DFT results

Crystal & Space group & System & Functional & Remark & Result & measured \\
\hline
In$_{5}$As$_{3}$Sb$_{2}$ & I-4m2 & - & PET-OMAD-S+D3(BJ) (machine-learned potential) & - & bulk modulus 53 GPa & - \\
TiTaWMo & Pmmm & - & rSCAN & - & density of states within about 0.2 eV of the Fermi level 1.236 states/eV per atom; mean Fermi velocity 4.816 10⁵ m/s & - \\
Hf$_{2}$SSe$_{3}$ & Pm & - & rVV10 & - & energy of formation -1.38 eV/atom & - \\
GaPSe$_{4}$ & P-42c & - & rVV10 & - & calculated smallest direct gap 1.275 eV & - \\
Rb$_{2}$CaSnO$_{4}$ & P2/m & - & optB88-vdW & doubtful & hole mass (harmonic mean over directions) 1.369 m_e & - \\
barium carbonate & Ama2 & - & HSE06 & - & energy of formation -2.33 eV/atom & BaCO3 (witherite, Pnma): formation enthalpy = -1219 kJ/mol (298 K) \\
La$_{3}$SnO & Pm-3m & biaxially strained by -0.8% in the (001) plane & LDA & - & lowest optical phonon at the zone centre (negative if imaginary) 96.20 cm⁻¹ & - \\
TiMnSb & P4/nmm & - & HISS+SOC & without LO-TO splitting & top optical phonon 356 cm-1 & - \\
CuGa$_{3}$Bi$_{2}$Se$_{2}$ & P-4m2 & - & LDA & without LO-TO splitting & top optical phonon 225 cm-1 & - \\
ScAsO$_{3}$ & R3m & - & PBEsol & - & energy of formation -2.41 eV/atom & - \\
MgHgO$_{2}$ & Pmmn & - & MACE-MPA-0 (machine-learned potential) & - & volume 13.2 Å³/atom & - \\
BaNi$_{2}$Ge$_{2}$O$_{7}$ & I4/mmm & - & HSE06 & not the ground state & bulk modulus 188 GPa & - \\
Mg$_{2}$LaAg & F-43m & - & HSE06 & doubtful: it includes the strain energy of another functional's geometry & energy of formation -0.23 eV/atom & - \\
CGe$_{5}$Si$_{2}$ & Pmm2 & - & PBEsol & - & energy of formation 0.24 eV/atom & - \\
W3S8O & Cmmm & - & HSE06 & - & lowest optical phonon at the zone centre (negative if imaginary) -538.0 cm⁻¹ & - \\
CsScSTe & R3m & - & r2SCAN & - & hole mass (harmonic mean over directions) 0.388 m_e & - \\
indium monosulfide & Pnnm & - & PBEsol & - & volume 23.1 Å³/atom & volume = 23.29 Å³/atom (diffraction) \\
CdZn$_{3}$STe$_{3}$ & Amm2 & - & PET-OMat-S (machine-learned potential) & - & elastic Debye temperature 214.7 K & - \\
Na$_{4}$GaI$_{5}$ & I4/m & - & HSE06 & - & calculated band gap 3.35 eV & - \\
BeZnSe$_{2}$ & Pmc2$_{1}$ & - & PBEsol & - & mean electronic relative permittivity 6.668; long-wavelength refractive index (mean over directions) 2.582 & - \\
BaZnCd$_{3}$ & I4mm & - & PET-OMat-S (machine-learned potential) & - & energy of formation -0.26 eV/atom & - \\
Ca$_{4}$GeTe$_{5}$ & I4/mmm & - & optB88-vdW & - & mean electron mass 0.14 m_e & - \\
AlBP$_{2}$ & P3m1 & uniaxial [1-100] strain of +1.5% & r2SCAN & - & energy relative to the unstrained cell 2.061 meV/atom; uniaxial stress, positive in tension 2.781 GPa & - \\
Sr$_{2}$Pt$_{2}$Cd & Immm & - & SCAN & doubtful: it includes the strain energy of another functional's geometry & energy of formation -0.87 eV/atom & - \\
GaIn4As3P2 & R3m & at 2 GPa & PET-OMat-S (machine-learned potential) & - & volume 26.3 Å³/atom & - \\
Pt$_{3}$Ag & Cmmm & - & EAM (force field) & - & highest zone-centre vibration of the computed cell 220.9 cm⁻¹ & - \\
Nb$_{2}$V$_{2}$CN$_{3}$ & P2/m & - & PBEsol & - & bulk modulus 332 GPa & - \\
Ga$_{3}$AlPN$_{3}$ & Pm & uniaxial [100] strain of +1.6% & r2SCAN & - & lattice constant a 5.513 Å; lattice constant b 3.313 Å; lattice constant c 5.783 Å; density 4.861 g/cm³; mean distance to the nearest neighbour 1.999 Å; shortest distance from P to its first shell of neighbours 2.213 Å & - \\
HfAuAl & F-43m & - & PBEsol & - & energy of formation -0.55 eV/atom & - \\
HfSSe & P6$_{3}$mc & - & r2SCAN+D3(BJ) & - & volume 24.0 Å³/atom & - \\
Pb$_{3}$SrO$_{4}$ & Cmmm & - & optB88-vdW & - & volume 18.0 Å³/atom & - \\
Y$_{2}$Fe$_{2}$CSi$_{2}$ & C2/m & P = 6 GPa & PBEsol & - & volume 14.4 Å³/atom & - \\